Calculated properties

Compound  Symmetry  System  Theory  Volume [Å³/atom]  experiment
Pb3CdTe4  Imma  -  DFT-LDA  30.7  -
CuAu-ordered GaAlN2  P-4m2  -  GGA-PBEsol  10.9  -
ilmenite-type sodium metaniobate  -  -  MACE-MPA-0 (machine-learned potential)  13.5  volume 12.83 Å³/atom (diffraction)
Al3B5Sb8  Pm  -  PBE+D3(BJ)  20.8  -
ordered Si0.5Ge0.5  Pmma  -  GFN1-xTB (tight binding)  23.1  -
TiMoCN  Cm  -  SevenNet-0 (machine-learned potential)  10.9  -
CV2  P-3m1  +1.5% biaxial strain in the (0001) plane  GFN1-xTB (tight binding)  11.0  unstrained CV2 (Pbcn): volume 10.99 Å³/atom (diffraction)
SrSnSe3  P6_3mc  -  r2SCAN+rVV10  29.1  -